Q: What does DFT (PBEsol) give for CaCo2Ge2 [No. 139]?
A: The density of states within about 0.4 eV of the Fermi level is 0.553 states/eV per atom.

Task: estimate the DFT-LDA result for C10H10CuN2S8 [P-1].
Answer: density of states within about 0.4 eV of the Fermi level 0.157 states/eV per atom

Task: estimate the rev-vdW-DF2 result for SbI3Cl8 [No. 2].
Answer: volume 31.6 Å³ per atom
Experiment gives it a volume of 31.29 Å³/atom (diffraction).

Q: What does r2SCAN meta-GGA give for BaLaNiSbO6 [No. 8] (P = 4 GPa)?
A: The largest spin moment on one atom is 1.679 μB.

Task: estimate the HSE06 hybrid DFT result for Ba3Ga3Si2SbO14 [No. 150].
Answer: computed smallest direct gap 5.449 eV and median energy of the optical transitions 12.51 eV

Task: estimate the HSE06 hybrid DFT result for Hf2S3Te [No. 156].
Answer: computed band gap 0.00 eV

Task: estimate the DFT (PBEsol) result for SrSiVBiO8 [P3].
Answer: formation energy -2.05 eV per atom

Task: estimate the PBEsol+DMFT result for Sr3Nb2TiO9 [No. 164].
Answer: computed band gap 0.00 eV

Q: What does HSE06+BSE give for NaAlSiS4 [I-4]?
A: The binding energy of the lowest direct exciton is 0.812 eV, the energy of the lowest bright exciton is 4.360 eV and the refractive index at 589 nm with excitons is 2.266.

Task: estimate the r2SCAN meta-GGA result for IrB2 [No. 59] (P = 15 GPa).
Answer: reflectance at 589 nm 56.50 %, refractive index at 589 nm 2.496, extinction coefficient at 589 nm 3.276, refractive index at 193 nm 2.234 and extinction coefficient at 193 nm 1.723

Q: What does MS1 give for Ni2SnSb [No. 187] (+1.5% (11-20) biaxial strain)?
A: The density of states within about 0.2 eV of the Fermi level is 0.481 states/eV per atom, the mean Fermi velocity is 6.705 10⁵ m/s, the energy relative to the unstrained cell is 4.384 meV/atom and the mean in-plane stress, positive in tension is 2.661 GPa.

Task: estimate the DFT (PBEsol) result for Li3SbS3 [No. 148] (-2% (0001) biaxial strain).
Answer: hole mass (harmonic mean over directions) 0.928 m_e, energy relative to the unstrained cell 3.762 meV/atom and mean in-plane stress, positive in tension -1.471 GPa

Q: What does r2SCAN meta-GGA give for TiGeO4 [No. 82] (+1.5% (001) biaxial strain) (remark: doubtful)?
A: The hole mass (harmonic mean over directions) is 3.239 m_e.

Task: estimate the DFT (PBEsol) result for LiMgPtBi [No. 216].
Answer: volume 18.2 Å³ per atom

Q: What does PET-MAD-S 1.6 (machine-learned potential) give for AgCa2GaS4 [Pmn21]?
A: The volume is 25.7 Å³ per atom.

Task: estimate the PBE0-1/3 result for Mg2HgZnSe3S [No. 8] (P = 3 GPa).
Answer: computed band gap 3.58 eV

Q: What does PET-OMat-S (machine-learned potential) give for RhIn2 [No. 225]?
A: The volume is 21.8 Å³ per atom.

Task: estimate the r2SCAN meta-GGA result for chalcopyrite ZnSnAs2 (+2.4% axial strain in the [110] direction).
Answer: computed band gap 0.21 eV
In experiments on unstrained ZnSnAs2 (I-42d), the band gap is 0.7 eV (polycrystal, thermal gap from Arrhenius slope of high-temperature conductivity).

Task: estimate the MACE-MPA-0 (machine-learned potential) result for Sc8Si [No. 139].
Answer: elastic constant C44 50.88 GPa, Poisson's ratio (Hill average) 0.276, longitudinal speed of sound in a polycrystal 5.656 km/s, transverse speed of sound in a polycrystal 3.147 km/s and elastic Debye temperature 370.2 K

Q: What does AM05 give for metacinnabar (HgS) (+3.6% [110] uniaxial strain, lateral dimensions fixed)?
A: The energy relative to the unstrained cell is 8.652 meV/atom and the uniaxial stress, positive in tension is 2.887 GPa.

Q: What does HISS+SOC give for C6H5BrN2 [No. 2] (P = 4 GPa)?
A: The computed smallest direct gap is 3.180 eV.

Q: What does DFT (PBEsol) give for LaMn2GeSi [No. 107] (↑↓↑↓ spin stacking of (001) planes)?
A: The computed band gap is 0.00 eV.

Q: What does HSE12s give for Ta2W3Mo2 [No. 166] (+2% (0001) biaxial strain)?
A: The computed band gap is 0.00 eV.

Task: estimate the r2SCAN meta-GGA result for PdPb4 [No. 68].
Answer: volume 27.7 Å³ per atom

Q: What does HSE06 hybrid DFT give for TiS [No. 187]?
A: The density of states within about 0.2 eV of the Fermi level is 0.100 states/eV per atom.

Q: What does PET-OMat-S (machine-learned potential) give for MgNi2Ga [Fm-3m]?
A: The shear modulus (Hill average) is 35.60 GPa, the Young's modulus (Hill average) is 97.39 GPa, the elastic constant C11 is 134.5 GPa, the elastic constant C12 is 117.3 GPa, the elastic constant C44 is 82.00 GPa and the Poisson's ratio (Hill average) is 0.368.

Q: What does HSE06 hybrid DFT give for Pb5STe4 [No. 166]?
A: The computed smallest direct gap is 1.080 eV and the hole mass (harmonic mean over directions) is 0.142 m_e.

Task: estimate the r2SCAN meta-GGA result for SnBi3O7 [No. 20].
Answer: lattice constant a 7.820 Å, lattice constant b 10.75 Å, lattice constant c 7.673 Å, density 8.834 g/cm³ and mean distance to the nearest neighbour 2.164 Å

Task: estimate the r²SCAN+rVV10 result for MgZr4N5 [No. 87].
Answer: volume 11.7 Å³ per atom

Task: estimate the r2SCAN meta-GGA result for MgMnAu4Zn2 [No. 123].
Answer: net magnetic moment 0.54 μB per atom

Q: What does rSCAN give for Mo3VS8 [P-6m2] (+1.5% biaxial strain in the (0001) plane)?
A: The density of states within about 0.4 eV of the Fermi level is 0.100 states/eV per atom, the spin polarisation near the Fermi level is -11.96 % and the largest spin moment on one atom is 1.046 μB.

Task: estimate the MEAM (force field) result for Fe7Pt [No. 65] (-1% (010) biaxial strain) (remark: doubtful: it relaxed to a cell whose proportions differ from the given one's by over 8%).
Answer: volume 12.1 Å³ per atom